RbLiZnO<sub>2</sub> in P3m1, trigonal
functional: DFT-PBEsol
bulk elastic modulus: 73 GPa

ordered In<sub>0.5</sub>Sc<sub>1.5</sub>NAs in P3m1, trigonal
functional: DFT-PBEsol
V/N: 20 Å³ per atom

NaAgHgGeSSe<sub>3</sub> in P1, triclinic, -2% biaxial strain in the (010) plane
functional: DFT-HSE06
calculated band gap: 1.2 eV

A-type yttrium oxide in P-3m1, trigonal, +2.25% uniaxial strain along [1-100]
functional: BEEF-vdW
V/N: 14 Å³ per atom
experiment: unstrained Y2O3 (Ia-3): volume = 14.90 Å³/atom (295 K, diffraction)

iron telluride in Fm-3m, cubic
functional: OFR2
remark: not the ground state
DOS within ~0.2 eV of E<sub>F</sub>: 2.393 states/eV per atom
⟨v<sub>F</sub>⟩: 1.854 10⁵ m/s
DOS spin polarization near E<sub>F</sub>: -80.78 %
largest local magnetic moment (spin contribution): 2.831 μ_B
experiment: FeTe (P4/nmm): ordered moment = 2.3 μB (for Fe, approximate)

TiGe<sub>2</sub>O<sub>6</sub> in P-31m, trigonal
functional: DFT-PBEsol
static dielectric constant ε<sub>0</sub>: 37

ScAgSeTe in R-3m, rhombohedral
functional: PET-OMat-S (machine-learned potential)
V/N: 25 Å³ per atom

Ge<sub>3</sub>S<sub>5</sub>Te in P31m, trigonal
functional: mTASK
average electron effective mass: 0.37 m_0

ScCo<sub>2</sub>Cd in C2/m, monoclinic
functional: r2SCAN+rVV10
DOS within ~0.4 eV of E<sub>F</sub>: 0.681 states/eV per atom
DOS spin polarization near E<sub>F</sub>: -42.33 %
largest local magnetic moment (spin contribution): 1.384 μ_B

BiSb<sub>3</sub>Te<sub>4</sub>Br<sub>4</sub> in Cm, monoclinic
functional: HSE06+D3(BJ)
average electron effective mass: 0.40 m_0

InB<sub>3</sub>As<sub>2</sub>Sb<sub>2</sub> in P-4m2, tetragonal
functional: DFT-HSE06
E<sub>f</sub>: 0.2 eV/atom

ordered CdSiP<sub>0.5</sub>Sb<sub>0.5</sub>As in C2, monoclinic, -1% uniaxial strain along [010]
functional: DFT-HSE06
unit-cell parameter a: 12.47 angstrom
unit-cell parameter b: 5.902 angstrom
c: 6.005 angstrom
ρ<sub>calc</sub>: 4.925 g/cc
mean NN distance: 2.402 angstrom
shortest bond length from Cd to its first coordination sphere: 2.559 angstrom

NbMo<sub>2</sub> in Cmcm, orthorhombic
functional: DFT-HSE06
E<sub>f</sub>: -0.1 eV/atom

ZnTl2SnAs4 in I-42m, on the lattice of ZnIn2SnAs4
functional: DFT-PBEsol
calculated band gap: 0.0 eV

Sc6Bi3TeSe2 in C2/m
functional: SevenNet-0 (machine-learned potential)
bulk elastic modulus: 73 GPa

Sn<sub>5</sub>Si<sub>2</sub>C in P3m1, trigonal
functional: DFT-r2SCAN
minimum optical phonon frequency ω<sub>min</sub> at the Γ point (imaginary modes negative): 34.45 cm^-1

ordered Si<sub>0.5</sub>Sn<sub>0.5</sub> in Pmma, orthorhombic, at 4 GPa
functional: DFT-HSE06
calculated direct band gap: 0.274 eV

half-Heusler TiPtGe in F-43m, cubic, -1% uniaxial strain along [111]
functional: DFT-HSE06
calculated band gap: 1.6 eV

PtNi2Zn in I-4m2
functional: DFT-PBEsol
remark: without LO-TO splitting
highest optical phonon frequency at Γ: 250 cm^-1

TlGa3Al2Sb6 in P3m1
functional: SevenNet-0 (machine-learned potential)
remark: without LO-TO splitting
highest optical phonon frequency at Γ: 279 cm^-1

indium(I) chloride in Cmcm, orthorhombic
functional: AFQMC
E<sub>coh</sub>: 2.990 eV/atom
experiment: InCl (P213): cohesive energy = 2.95 eV per atom

SrRu2P2 in I4/mmm
functional: PET-OMAD-S (machine-learned potential)
V/N: 18 Å³ per atom

BaCuF4 in P4/mbm
functional: DFT-HSE06
remark: without LO-TO splitting
highest optical phonon frequency at Γ: 487 cm^-1

hafnium germanate in I4<sub>1</sub>/amd, tetragonal
functional: DFT-r2SCAN
direction-averaged optical dielectric constant: 3.995
mean long-wavelength refractive index: 1.999